Calculated properties

crystal; space group; case; method; remark; volume [A^3/atom]; experiment
CIN; P4/nmm, no. 129; -; HSE06+D3; -; 29.8; -
LiCoCl3; Cmc21, no. 36; -; r²SCAN+D3(BJ); -; 21.0; -
wakefieldite (yttrium vanadate); -; biaxial ε_∥ = -1%, (100) plane; PET-OMat-S (machine-learned potential); -; 13.6; unstrained YVO4 (I41/amd): volume = 13.28 Å³/atom (diffraction)
NbMnGa; P63/mmc, no. 194; -; PBEsol; -; 14.4; -
Co3Zn2B2; Cmmm; spins alternating (001) planes; HSE06; doubtful: the cell isn't fully relaxed; 10.3; -
MgSnN2; Cm; -; r2SCAN; -; 14.0; -
ordered LiSn0.5Ge0.5S2; Cm, no. 8; biaxial ε_∥ = -1.5%, (100) plane; r2SCAN; -; 21.2; -
C9H6AuClN3PS3; P-1, no. 2; pressure: 6 GPa; r²SCAN+D3(BJ); doubtful: the cell isn't fully relaxed; 11.0; C9H6AuClN3PS3 (P-1) at ambient pressure: volume = 14.09 Å³/atom (100 K, diffraction)
AgInTe2 (silver indium ditelluride); I-42d, no. 122; biaxial ε_∥ = +0.5%, (100) plane; HSE06; -; 34.3; unstrained AgInTe2 (I-42d): volume = 33.02 Å³/atom (diffraction)
Mn2N (dimanganese nitride); P-31m, no. 162; 120° magnetic order; PBEsol; -; 9.3; -
Sn7S2Se2Te3; R-3m, no. 166; biaxial ε_∥ = -1.2%, (0001) plane; r2SCAN; -; 28.1; -
In2SiSTe2; I4mm, no. 107; -; PET-OMat-S (machine-learned potential); -; 28.7; -
Pd2Al3; P63/mmc, no. 194; pressure: 6 GPa; PET-OMAD-S (machine-learned potential); -; 16.0; -
Nb6CrOsRu4; Immm, no. 71; -; PBEsol; -; 15.3; -
ordered Mg0.5Zn1.5PbTe3; P3m1, no. 156; -; PBEsol; -; 33.8; -
CdSiCl6; R-3, no. 148; -; PBEsol; -; 21.7; -